DFT results

crystal  space group  system  theory  remark  volume [Å³ per atom]  lab value
tetragonal Y4ZrAl5  P4/mmm, no. 123  -  PET-OMat-S (machine-learned potential)  -  22.6  -
K3Ag2AuCl6  C2/m  -  BEEF-vdW  doubtful: it relaxed to a cell whose proportions differ from the given one's by over 8%  39.1  -
tetragonal Cu2CaGeTe4  I-42m, no. 121  -1.6% equibiaxial strain in (100)  PET-OMat-S+D3(BJ) (machine-learned potential)  -  29.1  -
SrO3  Aea2  -  r²SCAN  -  14.2  -
cubic Ba2CaWO6  -  -  HSE  -  14.8  Ba2CaWO6 (I4/m): volume = 14.76 Å³/atom (diffraction)
Al3Rh2  P-3m1  -  AM05  -  15.3  -
BeMgGeTe4  I-4  -  r²SCAN  -  30.5  -
BaMgAl3  F222  -  MACE-MPA-0 (machine-learned potential)  -  25.3  -
tetragonal CoPt2Pd  P4/mmm, no. 123  -  r²SCAN  -  14.2  -
PtPb2  Fm-3m  -  GGA-PBEsol  -  25.0  -
Ag3PS4  Pmn21  +1% biaxial strain in the (001) plane  GGA-PBEsol  -  20.8  unstrained Ag3PS4 (Pmn21): volume = 21.32 Å³/atom (diffraction)
orthorhombic KNaCuAs  Ama2, no. 40  -  r²SCAN  -  24.5  -